First-principles data

Crystal  Method  Volume [Å³/atom]  expt.
hexagonal potassium antimonide  DFT (r2SCAN)  43  volume 42.02 Å³/atom (diffraction)